titanium dioxide(010) slab [Pnma], 5.7-Å-thick slab by PBE => electron affinity (EA) 4.36 eV [lab value: TiO2 (rutile, P42/mnm): electron affinity 3.9 eV (approximate)]
alpha-germanium selenide [Pnma], isolated sheet, 1 monolayer by PBE0@PBE => electron affinity (EA) 2.85 eV [lab value: GeSe (Pnma): electron affinity 4.27 eV (ionisation energy less the band gap)]